Compound & Space group & System & Theory & Remark & Result & measured \\
\hline
MoVS4 & - & sheet, +1.6% uniaxial strain in its plane, at right angles to a shortest lattice vector, other dimensions held & PW91 & - & density of states within about 0.2 eV of the Fermi level 0.515 states/eV per atom & - \\
ordered Ga$_{0.5}$Al$_{0.5}$N & P4/mmm & +1.6% biaxial (001) strain at constant perpendicular cell length & PBE0@PBE & - & computed smallest direct gap 3.711 eV & - \\
Cr1 N6 Nb4 Ta1 & P3m1 & -0.8% [11-20] uniaxial strain & r2SCAN meta-GGA & - & volume 10.4 Å³ per atom & - \\
Ag1 Cu4 Ni1 Sn2 & R3m & pressure: 2 GPa & DFT (PBEsol) & - & change in volume -1.458 % & - \\
InGaSe2 & - & sheet & WC & - & computed band gap 1.62 eV & - \\
Al3 Co1 Cu2 & Fmm2 & pressure: 10 GPa & DFT (PBEsol) & doubtful & shortest distance from Co to its first shell of neighbours 2.485 Å & - \\
rock-salt zirconium nitride & - & - & PET-OMAD-S (machine-learned potential) & without LO-TO splitting & highest zone-center phonon 504 cm⁻¹ & - \\
Ga4BAs2Sb3 & R3m & - & vdW-DF-cx & doubtful & density of states within about 0.2 eV of the Fermi level 0.029 states/eV per atom & - \\
ordered NiGe$_{0.5}$Si$_{0.5}$ & Pmn2$_{1}$ & +1.2% [001] uniaxial strain & DFT (PBE) & - & density of states within about 0.2 eV of the Fermi level 0.291 states/eV per atom; energy relative to the unstrained cell 0.840 meV/atom; uniaxial stress, positive in tension 1.674 GPa & - \\
Hf1 O9 Sn2 Sr3 & P4/mmm & - & SevenNet-0 (machine-learned potential) & - & shear modulus (Hill average) 84.46 GPa; Young's modulus (Hill average) 212.7 GPa; elastic constant C11 284.9 GPa; elastic constant C12 74.96 GPa; elastic constant C13 79.57 GPa; elastic constant C33 284.8 GPa & - \\
Ga1 S2 Se2 V1 & P-4m2 & (001)-plane biaxial strain: -1.5% & PBE+D3(BJ) & - & computed band gap 0.00 eV & - \\
Ca1 O6 Sr1 Ti2 & P4/mmm & - & DFT (PBE) & - & density 4.435 g/cm³; mean distance to the nearest neighbour 2.109 Å; lattice constant a 3.911 Å; lattice constant c 7.819 Å; mean distance from the Ti site to its 6 nearest neighbours 1.955 Å & - \\
Al1 Ga1 In2 S6 & P-6m2 & pressure: 2 GPa & DFT (PBEsol) & - & hole mass (harmonic mean over directions) 0.784 m_e & - \\
Ni1 P1 Pd1 & P-62m & - & PET-OMat-S (machine-learned potential) & - & volume 12.7 Å³ per atom & - \\
MgCdZn2O4 & Amm2 & +2.4% biaxial strain in the (001) plane, other dimensions held & DFT (PBE) & - & computed smallest direct gap 0.729 eV & - \\
Pt1 Si2 Ti1 & Pmn2$_{1}$ & +3% biaxial (001) strain at constant perpendicular cell length & PET-MAD-S 1.6 (machine-learned potential) & - & energy relative to the unstrained cell 26.26 meV/atom; mean in-plane stress, positive in tension 8.389 GPa & - \\
Al1 B3 N4 & Pmm2 & pressure: 4.5 GPa & GLLB-SC & doubtful & electron effective mass 0.77 electron masses & - \\
HfMoN2 & P-3m1 & - & MACE-MPA-0 (machine-learned potential) & - & elastic constant C44 126.9 GPa; Poisson's ratio (Hill average) 0.306; longitudinal speed of sound in a polycrystal 6.100 km/s; transverse speed of sound in a polycrystal 3.226 km/s; elastic Debye temperature 478.8 K & - \\
NiAs-type nickel(II) sulfide & - & - & r²SCAN+rVV10 & - & volume 13.0 Å³ per atom & volume = 13.60 Å³/atom (diffraction) \\
Au1 Bi2 Ni1 Sn6 & P2 & - & DFT (PBEsol) & doubtful & density of states within about 0.2 eV of the Fermi level 0.410 states/eV per atom & - \\
Co1 Ni1 Sn2 & Pnnm & - & PW91 & - & volume 17.5 Å³ per atom & - \\
S2 Se2 Sn1 V1 & P3m1 & (0001)-plane biaxial strain: +1% & PBE+D3(BJ) & - & magnetic moment 0.17 μB per atom & - \\
ZnCdIn4Se8 & C2 & +0.5% uniaxial strain along [001] & HSE06@PBE & - & computed smallest direct gap 1.758 eV & - \\
Ge4 Ni1 Pd1 & R-3m & - & r2SCAN meta-GGA & - & density of states within about 0.2 eV of the Fermi level 0.361 states/eV per atom & - \\
Ge2 Hf1 Si1 & P-4m2 & - & PET-OMat-S (machine-learned potential) & - & elastic constant C11 74.45 GPa; elastic constant C12 34.39 GPa; elastic constant C13 68.01 GPa; elastic constant C33 119.2 GPa; elastic constant C44 -6.31 GPa & - \\
Fe3 La1 Si2 & P6/mmm & at the lattice parameters of LaRu$_{3}$Si$_{2}$ & WC & - & magnetic moment 0.58 μB per atom & - \\
perovskite cesium calcium fluoride & - & +1.12% shear, axes [110] and [001] & DFT (PBEsol) & - & energy relative to the unstrained cell 0.194 meV/atom; shear stress 0.262 GPa & - \\
Bi3 N5 & Imm2 & - & AM05 & doubtful: it includes the strain energy of another functional's geometry & formation energy 1.29 eV per atom & - \\
PbGeO3 & Cm & +2% uniaxial strain along [100], other dimensions held & HSE06@PBE & - & computed band gap 0.76 eV & PbGeO3 (phase not stated): optical gap = 3.94 eV (powder, nanostructure, flower-like microstructures of nanorods 100-300 nm wide, optical absorption edge) \\
Br2 Cu1 I2 Sb1 & P2/m & pressure: 1.5 GPa & r²SCAN+D3(BJ) & - & computed band gap 0.43 eV & - \\
Hf2 N4 Nb1 V1 & C2/m & +1.6% uniaxial deformation along [010], cell otherwise fixed & DFT (PBEsol) & - & mean distance to the nearest neighbour 2.167 Å; shortest distance from N to its first shell of neighbours 2.156 Å; longest distance from N to its first shell of neighbours 2.245 Å & - \\
SnZnSe2 & - & sheet & DFT (PBE) & doubtful & electron affinity 4.76 eV & - \\